First-principles data

When a (11-20)-cut slab of magnesium silicon arsenide (about 10 Å thick (on the ordered crystal's own axes), with Sb for the outermost As) is calculated with PBE, the E<sub>vac</sub> − E<sub>CBM</sub> is 4.21 eV. We ran PBEsol on a (100)-oriented surface of monoclinic ordered HfGe<sub>0.5</sub>Si<sub>1.5</sub> (#5) (6.6 Å film) and found that its γ<sub>surf</sub> is 1.93 J/m2. When copper replacing nickel in cubic MoNiSi (#216) (1 in 8) is calculated with PET-OMat-S (machine-learned potential), the substitution energy E<sub>sub</sub> is 1.45 eV. We ran PBEsol on sulfur replacing nitrogen (site 5 of 8) in monoclinic GeN<sub>4</sub>Si<sub>2</sub> (#6) (1 in 16) and found that its total spin moment m<sub>s</sub> of the cell is 1 Bohr magnetons and its largest on-site spin moment is 0.136 Bohr magnetons. When a (010)-oriented surface of orthorhombic hafnium(IV) oxide (#18) (5.1 Å film) is calculated with HSEsol, the calculated direct gap E<sub>g</sub>,dir is 4.378 eV. In the lab, bulk HfO2 (phase not stated) shows a smallest direct gap of 5.9 eV. When a (001)-oriented surface of β-NOTa (#14) (7.7 Å film) is calculated with PBE0@PBE, the calculated VBM–CBM gap is 3.86 eV. In the lab, bulk NOTa (P21/c) shows a band gap of 2.5 eV (approximate value). We ran PBE+D3 on the (110) surface of zinc-blende InSb (F-43m) (4.7 Å film) and found that its calculated direct gap E<sub>g</sub>,dir is 1.383 eV. Experiment gives bulk InSb (zinc blende, F-43m) a band gap of 0.24 eV. When tetragonal TiVZn<sub>6</sub> (#123) is calculated with LDA, the DOS near E<sub>F</sub> (about ±0.4 eV) is 0.621 states/eV per atom.